DFT results

[an optimally tuned hybrid with spin-orbit coupling] Zn₂P₂S₆ (C2/m, no. 12), on the r2SCAN+rVV10 structure: calculated band gap E_g = 3.6 eV [expt.: optical gap 3.4 eV]
[r2SCAN+rVV10, corrected for spin-orbit coupling] pyrochlore La₂Hf₂O₇: calculated band gap E_g = 4.7 eV [expt.: La2Hf2O7 (Fd-3m): band gap 5.6 eV (film, photoconductivity)]
[CAM-B3LYP] Ruddlesden–Popper Sr₃Ti₂O₇, on the r2SCAN structure: calculated band gap E_g = 6.5 eV [expt.: band gap 3.14 eV (powder, UV-visible diffuse reflectance)]
[PBE0] antifluorite Rb₂O: calculated band gap E_g = 3.4 eV
[B3LYP] zincblende GaP: calculated band gap E_g = 2.6 eV [expt.: band gap 2.27 eV (zincblende, 300 K)]
[QSGW with the vertex] Ba3MgTa2O9 (P-3m1), on the r2SCAN structure: calculated band gap E_g = 6.2 eV
[optB88-vdW] ErCl₃ (C2/m, no. 12) (remark: 4f levels left out): calculated band gap E_g = 4.6 eV
[r2SCAN+rVV10] Na₂Ti₆O₁₃ (C2/m, no. 12): calculated band gap E_g = 3.5 eV [expt.: band gap 3.5 eV (powder)]
[optB86b-vdW] Ba2In2Se5 (Pbca): calculated band gap E_g = 1.3 eV
[HSE06+D3] Rb2CuCl4 (Cmce): calculated band gap E_g = 2.5 eV
[r2SCANh] CrSb2 (Pnnm): calculated band gap E_g = 0.0 eV [expt.: band gap 0.07 eV (marcasite)]
[PBE0] corundum-type Mg₄Ta₂O₉: calculated band gap E_g = 6.8 eV
[HSE06 with spin-orbit coupling] Rb(H2SeO3)(HSeO3) (P212121), on the r2SCAN structure: calculated band gap E_g = 5.6 eV [expt.: optical gap 4.84 eV (single crystal, 293 K, optical absorption edge)]
[HSEsol] rhombohedral Sb2Te3 (R-3m): calculated band gap E_g = 0.3 eV [expt.: band gap 0.2 eV (layered quintuple-layer structure, scanning tunneling spectroscopy)]
[LC-ωPBE] IrSb3 (Im-3), on the r2SCAN structure: calculated band gap E_g = 4.7 eV
[r2SCANh] ZrS₃ (P2₁/m, no. 11): calculated band gap E_g = 2.1 eV [expt.: band gap 1.91 eV]